Computed values

Q: What does DFT (LDA) give for MgNiPCl (space group No. 119) (remark: doubtful: it includes the strain energy of another functional's geometry)?
A: The energy of formation is -0.50 eV per atom.

Task: estimate the DFT-PBE result for Sc3Al2N5 (space group R-3m) (-1.5% biaxial strain in the (0001) plane).
Answer: volume 10.0 Å³ per atom

Q: What does DFT (r2SCAN) give for ordered Zr<sub>0.5</sub>Ti<sub>0.5</sub>GeSi (space group No. 3)?
A: The volume is 16.2 Å³ per atom.

Q: What does DFT-PBE give for GaIn<sub>2</sub>N<sub>3</sub> (space group No. 164) (on the lattice of AlIn2N3)?
A: The mean distance to the nearest neighbour is 2.233 Å and the mean distance from the Ga site to its 6 nearest neighbours is 2.173 Å.

Task: estimate the PET-MAD-S 1.6+D3(BJ) (machine-learned potential) result for GaBNAs (space group No. 187) (on the lattice of AlBNAs).
Answer: lowest optical phonon at the zone centre (negative if imaginary) 27.80 cm⁻¹

Q: What does DFT (r2SCAN) give for ordered Ge<sub>0.3</sub>Si<sub>0.7</sub> (space group No. 44) (at 6 GPa)?
A: The volume is 19.7 Å³ per atom.

Task: estimate the DFT-PBE result for ZrCoAs (space group F-43m).
Answer: bulk modulus 152 GPa

Q: What does DFT (r2SCAN) give for ordered AlP<sub>0.5</sub>As<sub>0.5</sub> (space group No. 160) (remark: without LO-TO splitting)?
A: The top optical phonon is 421 cm⁻¹.

Q: What does LAK give for NaLaHfZrO<sub>6</sub> (space group No. 216) (on the lattice of NaLaHfTiO6)?
A: The theoretical band gap is 3.87 eV.

Task: estimate the PET-OMAD-S (machine-learned potential) result for Sn<sub>3</sub>STe<sub>2</sub> (space group No. 164) (P-3m1 order with 17% unlike pairs).
Answer: energy relative to the P-3m1 order with 33% unlike pairs 0.846 meV/atom

Task: estimate the DFT-PBEsol result for In<sub>2</sub>GaSbAs<sub>2</sub> (space group No. 156) (+1.6% uniaxial strain along [0001]).
Answer: lattice constant a 4.291 Å, lattice constant c 10.80 Å, density 5.503 g/cm³, mean distance to the nearest neighbour 2.625 Å, shortest distance from As to its first shell of neighbours 2.581 Å and longest distance from As to its first shell of neighbours 2.667 Å

Task: estimate the DFT-PBEsol result for ordered Sn<sub>0.25</sub>Si<sub>0.25</sub>Ge<sub>0.5</sub> (space group No. 115).
Answer: bulk modulus 64 GPa

Task: estimate the GFN1-xTB (tight binding) result for ordered WS<sub>0.5</sub>Se<sub>1.5</sub> (space group No. 187) (P-6m2 order with 15% unlike pairs).
Answer: energy relative to the P3m1 order -7.173 meV/atom

Q: What does DFT-PBEsol give for RuNiSi<sub>4</sub> (space group No. 123)?
A: The density of states within about 0.2 eV of the Fermi level is 0.354 states/eV per atom, the shear modulus (Hill average) is 48.73 GPa, the Young's modulus (Hill average) is 133.4 GPa, the elastic constant C11 is 223.0 GPa, the elastic constant C12 is 120.6 GPa and the elastic constant C13 is 155.2 GPa.

Q: What does DFT (LDA) give for O3-KCrS<sub>2</sub>?
A: The largest spin moment on one atom is 2.925 μB.
In the lab, it shows an ordered moment of 3.04 μB (for Cr, powder neutron diffraction).

Task: estimate the DFT (LDA) result for β-In<sub>2</sub>S<sub>3</sub> (-0.5% biaxial strain in the (001) plane).
Answer: volume 23.0 Å³ per atom
When unstrained In2S3 (I41/amd) is measured, the volume is 23.49 Å³/atom (293 K, diffraction).

Task: estimate the DFT-PBEsol result for NaBiZr2O6 (space group P4/mmm).
Answer: mean electron mass 0.41 electron masses

Task: estimate the SevenNet-l3i5 (machine-learned potential) result for SbNbBi<sub>2</sub>Cl<sub>2</sub> (space group No. 156) (remark: doubtful: it includes the strain energy of another functional's geometry).
Answer: energy of formation -0.27 eV per atom

Q: What does DFT-PBEsol give for HfZr3N4 (space group Cmmm)?
A: The bulk modulus is 274 GPa.

Task: estimate the DFT-PBEsol result for alpha-GeTe (space group No. 160) (+3% biaxial strain in the (0001) plane).
Answer: theoretical band gap 0.32 eV
In the lab, unstrained GeTe (distorted rock salt, R3m) shows a band gap of 0.6 eV.

Task: estimate the DFT (r2SCAN) result for Cs<sub>3</sub>Mg<sub>2</sub>NiF<sub>9</sub> (space group No. 194).
Answer: largest spin moment on one atom 1.790 μB

Task: estimate the DFT-PBEsol result for CsCl-type LaMg (remark: without LO-TO splitting).
Answer: top optical phonon 203 cm⁻¹

Q: What does RPBE give for Ti<sub>3</sub>Co<sub>3</sub>Ge<sub>2</sub>Si (space group No. 174) (remark: doubtful: it includes the strain energy of another functional's geometry)?
A: The energy of formation is -0.59 eV per atom.

Task: estimate the DFT-PBE result for hcp Pd (space group No. 194) (+1% biaxial strain in the (10-10) plane).
Answer: theoretical band gap 0.00 eV
As measured, unstrained Pd (Fm-3m) has a band gap of 0 eV (a metal, no gap).

Task: estimate the DFT (r2SCAN) result for PdCo<sub>2</sub> (space group No. 164).
Answer: net moment 1.36 μB per atom

Task: estimate the SevenNet-l3i5 (machine-learned potential) result for ordered Sn<sub>0.5</sub>Si<sub>0.5</sub>O<sub>2</sub> (space group No. 20) (+2.4% uniaxial strain along [100]).
Answer: energy relative to the unstrained cell 0.515 meV/atom and uniaxial stress, positive in tension 0.392 GPa

Task: estimate the r2SCAN+rVV10 result for Mo4S5Se3 (space group Pm) (Pm order with 35% unlike pairs) (remark: doubtful: it includes the strain energy of another functional's geometry).
Answer: energy of formation -0.93 eV per atom

Q: What does PBE+D3(BJ) give for ordered SnS<sub>1.5</sub>Se<sub>0.5</sub> (space group No. 26) (+2% uniaxial strain along [010])?
A: The volume is 23.7 Å³ per atom.

Task: estimate the DFT-PBEsol result for ordered PbHf<sub>0.5</sub>Zr<sub>0.5</sub>O<sub>3</sub> (space group No. 123) (at 4 GPa) (remark: doubtful).
Answer: hole mass (harmonic mean over directions) 0.447 m_e

Q: What does DFT-PBE give for In2Al4AsPSb4 (space group P3m1)?
A: The energy of formation is -0.18 eV per atom.

Task: estimate the DFT-PBEsol result for CdIn<sub>2</sub>Se<sub>4</sub> (space group No. 39) (remark: doubtful).
Answer: hole mass (harmonic mean over directions) 0.212 m_e

Task: estimate the DFT-PBE result for AgInW<sub>2</sub>O<sub>8</sub> (space group No. 82) (remark: doubtful).
Answer: hole mass (harmonic mean over directions) 9.335 m_e